Calculations on PbSn₂SeTe₂ (P2₁/m, No. 11) with GGA-PBEsol (remark: doubtful: it includes the strain energy of another functional's geometry) yield a formation energy of -0.3 eV per atom.

With PW91, we obtain for La2FeAl8 (P4/mmm) a density of states within about 0.4 eV of the Fermi level of 0.469 states/eV per atom.

Calculations on Pb2ZrTiO6 (P4/mmm) with GGA-PBEsol yield a hole mass (harmonic mean over directions) of 0.424 m_e.

With GGA-PBE, we obtain for antiperovskite PtCr₃N (biaxially strained by +3.6% in the (111) plane) a lattice constant a of 3.898 Å, a density of 10.26 g/cm³, a mean distance to the nearest neighbour of 2.100 Å, a shortest distance from N to its first shell of neighbours of 1.949 Å, a longest distance from N to its first shell of neighbours of 1.949 Å and a strain normal to the (111) plane of -2.594 %. When unstrained PtCr3N (Pm-3m) is measured, a = 3.879 Å (experimental column of Table 9.1).

With MACE-MPA-0 (machine-learned potential), we obtain for hexagonal sodium antimonide a volume of 29 Å³ per atom. Experiment gives it a volume of 29.48 Å³/atom (diffraction).

Calculations on Ti₃SiC₄ (P-43m, No. 215) with DFT-LDA yield a mean electron effective mass of 0.75 electron masses.

Calculations on MnRuMg₂O₆ (P2₁/c, No. 14) with PBE+U yield a calculated gap between filled and empty bands at the mesh's k-points, which can be wider than the band gap (0 if under 0.1 eV) of 0.00 eV.

Calculations on LiTaO₃ (lithium tantalate) (Pm-3m, No. 221) with GW (G₀W₀@LDA) yield a calculated band gap of 3.9 eV. In the lab, LiTaO3 (R3c) shows a band gap of 4.7 eV.